First-principles data

We ran r²SCAN on monoclinic Sc6InGaAl4N12 (Cm) and found that its lattice parameter along the a axis is 32.41 angstrom, its lattice parameter b is 3.345 angstrom, its lattice constant c is 5.807 angstrom, its density is 3.914 g cm⁻³, its mean NN distance is 1.985 angstrom and its angle β between the conventional lattice vectors a and c is 100.2 degrees.

When trigonal HfW2O8 (hafnium tungstate) (P-3m1) (-2% equibiaxial strain in (0001)) is calculated with rev-vdW-DF2, the lattice parameter along the a axis is 5.791 angstrom, the lattice constant c is 6.198 angstrom, the density is 6.219 g cm⁻³, the mean NN distance is 1.807 angstrom, the min. O–1NN distance is 1.748 angstrom and the longest O–neighbour distance in the first coordination sphere is 1.806 angstrom.

Experiment gives AsS (beta (high-temperature polymorph), monoclinic C2/c) a = 9.962, b = 9.313, c = 8.871 Å (single crystal, single-crystal X-ray diffraction, on the paper's own axes). Experiment gives AsS (realgar, P21/c) at ambient pressure a density of 3.56 g/cm³ (298 K). When monoclinic AsS (arsenic monosulfide) (C2/c) (pressure: 3 GPa) is calculated with rev-vdW-DF2, the lattice parameter along the a axis is 9.609 angstrom, the lattice parameter b is 8.419 angstrom, the lattice constant c is 8.828 angstrom, the density is 4.103 g cm⁻³, the mean NN distance is 2.276 angstrom and the min. As–1NN distance is 2.271 angstrom.

When hexagonal YZnSn (P6_3/mmc) (+1% equibiaxial strain in (0001)) is calculated with r²SCAN, the lattice parameter along the a axis is 4.598 angstrom, the density is 6.663 g cm⁻³ and the mean NN distance is 2.850 angstrom.

We ran r²SCAN on tetragonal Ca3Ga2O6 (I4/mmm) and found that its lattice parameter along the a axis is 3.775 angstrom, its lattice constant c is 19.03 angstrom, its density is 4.355 g cm⁻³, its mean NN distance is 2.008 angstrom, its min. O–1NN distance is 1.860 angstrom and its longest O–neighbour distance in the first coordination sphere is 1.928 angstrom.

When tetragonal LuAgS2 (I4_1md) (pressure: 6 GPa) is calculated with HSE, the lattice parameter along the a axis is 5.279 angstrom, the lattice constant c is 11.31 angstrom, the density is 7.309 g cm⁻³, the mean NN distance is 2.632 angstrom, the min. Lu–1NN distance is 2.624 angstrom and the longest Lu–neighbour distance in the first coordination sphere is 2.648 angstrom.

Experiment gives Ba2BiInS5 (Cmc21) a = 4.253, b = 18.252, c = 12.685 Å (293 K, diffraction, on the paper's own axes) and a density of 5.118 g/cm³ (single crystal, 293 K, X-ray density, single-crystal X-ray diffraction). When orthorhombic Ba2BiInS5 (Cmc2_1) is calculated with HSE, the lattice parameter along the a axis is 4.165 angstrom, the lattice parameter b is 18.47 angstrom, the lattice constant c is 12.89 angstrom, the density is 5.083 g cm⁻³ and the mean NN distance is 2.681 angstrom.

In experiments on RbAuSe (Cmcm), a = 6.782, b = 8.332, c = 6.744 Å (diffraction, on the paper's own axes). We ran GGA-PBEsol on orthorhombic RbAuSe (Cmcm) (-2% equibiaxial strain in (001)) and found that its lattice parameter along the a axis is 6.627 angstrom, its lattice parameter b is 8.194 angstrom, its lattice constant c is 6.922 angstrom, its density is 6.387 g cm⁻³, its mean NN distance is 2.738 angstrom and its min. Rb–1NN distance is 3.370 angstrom.

We ran r2SCAN+D3(BJ) on monoclinic CuSnO2 (C2/m) and found that its lattice parameter along the a axis is 10.66 angstrom, its lattice parameter b is 5.319 angstrom, its lattice constant c is 5.403 angstrom, its density is 5.390 g cm⁻³, its mean NN distance is 2.004 angstrom and its angle β between the conventional lattice vectors a and c is 120.5 degrees.

When orthorhombic Co4RhNiAl6 (Imm2) (ε_[001] = +1%, uniaxial) is calculated with GGA-PBEsol, the lattice parameter along the a axis is 4.051 angstrom, the lattice parameter b is 5.673 angstrom, the lattice constant c is 12.27 angstrom, the density is 6.587 g cm⁻³, the mean NN distance is 2.456 angstrom and the min. Rh–1NN distance is 2.499 angstrom.

Experiment gives unstrained YFe2Ge2 (I4/mmm) a = 3.966, c = 10.43 Å (polycrystal, powder X-ray diffraction). We ran GGA-PBEsol on tetragonal YFe2Ge2 (I4/mmm) (+1.5% equibiaxial strain in (001)) and found that its lattice parameter along the a axis is 4.011 angstrom, its density is 7.356 g cm⁻³, its mean NN distance is 2.467 angstrom, its min. Fe–1NN distance is 2.305 angstrom, its longest Fe–neighbour distance in the first coordination sphere is 2.305 angstrom and its strain component in the direction normal to (001) is -2.106 %.

Experiment gives unstrained P (cubic P4, I-43m) a density of 1820 kg/m³ (298 K). We ran HSE06+D3 on rhombohedral P (phosphorus) (R-3m) (ε_[0001] = +2.4%, uniaxial) and found that its lattice parameter along the a axis is 8.390 angstrom, its lattice constant c is 11.44 angstrom, its density is 1.770 g cm⁻³, its mean NN distance is 2.177 angstrom, its min. P–1NN distance is 2.177 angstrom and its longest P–neighbour distance in the first coordination sphere is 2.178 angstrom.

When tetragonal Ag4TiTe4 (I-42m) is calculated with r²SCAN, the lattice parameter along the a axis is 6.451 angstrom, the lattice constant c is 12.71 angstrom, the density is 6.214 g cm⁻³ and the mean NN distance is 2.719 angstrom.

When trigonal Cs2LiRhF6 (P-3m1) (ε_[11-20] = +2%, uniaxial) is calculated with GGA-PBEsol, the lattice parameter along the a axis is 6.164 angstrom, the lattice constant c is 5.133 angstrom, the density is 4.749 g cm⁻³, the mean NN distance is 2.207 angstrom, the min. Rh–1NN distance is 1.980 angstrom and the longest Rh–neighbour distance in the first coordination sphere is 1.981 angstrom.

When tetragonal Al2TeS (P4/mmm) is calculated with r²SCAN, the lattice parameter along the a axis is 3.937 angstrom, the lattice constant c is 5.535 angstrom, the density is 4.134 g cm⁻³ and the mean NN distance is 2.768 angstrom.

When tetragonal Nb5Ag2 (I4/mmm) (+1.2% equibiaxial strain in (110)) is calculated with r²SCAN, the lattice parameter along the a axis is 3.360 angstrom, the lattice constant c is 22.37 angstrom, the density is 8.949 g cm⁻³, the mean NN distance is 2.795 angstrom, the min. Ag–1NN distance is 2.797 angstrom and the longest Ag–neighbour distance in the first coordination sphere is 3.360 angstrom.